With DFT (LDA), we obtain for a neutral V_Ta center (site 1 of 4) in Ta5NbN6 (Cm) (periodic cell with 24 atoms) a DOS within ~0.4 eV of EF of 0.267 states/eV per atom.

With DFT (LDA), we obtain for a neutral V_Sc center (site 2 of 2) in Sc3AlN4 (C2/m) (periodic cell with 32 atoms) (remark: doubtful) a net spin magnetic moment per cell of 0.194 μB and a maximum spin magnetic moment on a single atom of 0.108 μB.

With MACE-MPA-0 (machine-learned potential), we obtain for rocksalt zirconium nitride a polycrystalline longitudinal elastic wave velocity vl of 7.667 km/s, a transverse elastic wave velocity in the polycrystal of 4.220 km/s and a θD from elastic constants of 607.6 K. Experiment gives it a Debye temperature of 515 K (calorimetric, heat capacity).

Calculations on a Hf_Ta center in YTaSi2 (Pmc21) (25% Hf-doped) with revTPSS yield a DOS within ~0.4 eV of EF of 0.360 states/eV per atom.